First-principles data

Within DFT (PBEsol), NiCu2Al in F-43m, No. 216 (at 3 GPa) is found to have a lattice parameter a of 5.672 Å, a mass density of 7.744 g/cc, a mean nearest-neighbor separation of 2.456 Å, a d_min(Al–first shell) of 2.456 Å, a longest Al bond length in the first coordination shell of 2.456 Å and a change in cell volume of -1.710 %.
Sr2AlNbO6 in P4/mmm was studied in MACE-MPA-0 (machine-learned potential) (remark: without LO-TO splitting), where its highest-frequency Γ mode without LO–TO splitting equals 755 cm^-1.
As measured, CuI (F-43m) has a formation enthalpy of -67.8 kJ/mol (298.15 K). Within PET-OMat-S (machine-learned potential), gamma-CuI in F-43m, No. 216 (remark: doubtful: it includes the strain energy of another functional's geometry) is found to have a formation energy of -0.24 eV/atom.
Within DFT (PBEsol), As3Sb in Pm (remark: without LO-TO splitting) is found to have a highest-frequency Γ mode without LO–TO splitting of 211 cm^-1.
Within DFT (PBEsol), FePtPd6 in P4/mmm, No. 123 is found to have a mass density of 12.90 g/cc, a mean nearest-neighbor separation of 2.692 Å, a lattice parameter a of 3.853 Å, a c of 7.711 Å and a ⟨dNN⟩ (Pd site, 12-fold coordination) of 2.725 Å.
CuAu-I ordered In0.5Ga0.5As in P-4m2, No. 115 (+2% uniaxial strain along [110]) was studied in DFT (PBEsol), where its average Poisson strain equals -0.664 %.
Within r2SCAN meta-GGA, Ag2PdO2 in Immm, No. 71 (at 2 GPa) (remark: without LO-TO splitting) is found to have a highest-frequency Γ mode without LO–TO splitting of 478 cm^-1.
TaMoN in P3m1, No. 156 (on the lattice of HfMoN) was studied in DFT (PBEsol), where its out-of-plane (c-axis) ρλ product equals 6.792 10⁻¹⁶ Ω m².
D022 Mn3Ga in I4/mmm, No. 139 was studied in PET-OMat-S (machine-learned potential), where its average volume per atom equals 12.4 A^3/atom.
Within SevenNet-0 (machine-learned potential), CaCdCo4O8 in F-43m, No. 216 (+2% biaxial strain in the (001) plane) is found to have an average volume per atom of 11.0 A^3/atom.
Within DFT (PBEsol), ordered Ge0.5Si0.5O2 in Cmmm, No. 65 (+3% uniaxial strain along [010]) is found to have an εs of 15.5.
Within DFT (PBEsol), HfWCSi in R3m, No. 160 (+1% uniaxial strain along [1-100]) is found to have an average volume per atom of 14.0 A^3/atom.
ordered Sn0.5Si0.5O2 in P2_1, No. 4 was studied in DFT (PBE), where its ⟨dNN⟩ (Sn site, 4-fold coordination) equals 1.976 Å.
Measurements on CsGeI3 (R3m) find a volume of 42.79 Å³/atom (293 K, diffraction). Within r2SCAN meta-GGA, CsGeI3 in R3m, No. 160 is found to have an average volume per atom of 44.1 A^3/atom.
Within PET-OMAD-S (machine-learned potential), ordered Cu3Sn0.5Si0.5 in Pmm2, No. 25 is found to have a bulk modulus B of 130 GPa.
In experiments on Bi2O2Se (I4/mmm), the volume is 18.49 Å³/atom (diffraction). Bi2O2Se in I4/mmm, No. 139 was studied in PET-OMAD-S (machine-learned potential), where its average volume per atom equals 18.2 A^3/atom.
Within DFT (PBEsol), LiCu3Al4O8 in C2, No. 5 (-1.5% biaxial strain in the (010) plane) is found to have an average volume per atom of 11.1 A^3/atom.
La2MnSnO6 in C2/m, No. 12 (-1% uniaxial strain along [100]) was studied in DFT (PBEsol), where its longest Sn bond length in the first coordination shell equals 2.082 Å and its average Poisson strain equals 0.293 %.
CsRbCl8 in Pc (-1.5% biaxial strain in the (100) plane) was studied in HSE06@PBE, where its computed VBM–CBM gap equals 3.84 eV.
tetragonal PbTiO3 was studied in PBE0, where its computed VBM–CBM gap equals 3.61 eV.
MoGa2 in P63/mmc was studied in r2SCAN meta-GGA, where its formation energy equals 0.26 eV/atom.
Within WC, ordered Hf0.25Ti0.75O2 in C2/m, No. 12 (+1.5% uniaxial strain along [001], other dimensions held) is found to have a directional harmonic mean hole mass ⟨1/mh*⟩⁻¹ of 3.219 m_e.
Within DFT (PBEsol), Hf2ZrV in Imm2, No. 44 is found to have an average DOS within approximately ±0.2 eV of the Fermi level of 1.361 states/eV per atom, a mean Fermi velocity ⟨vF⟩ of 2.244 10⁵ m/s, a near-EF spin polarization of -34.20 % and a maximum site-projected spin moment of 1.809 Bohr magnetons.
Within DFT-LDA, Ba3HfSn2O9 in P4/mmm, No. 123 (-1% uniaxial strain along [110]) is found to have a computed minimum direct band gap of 1.597 eV.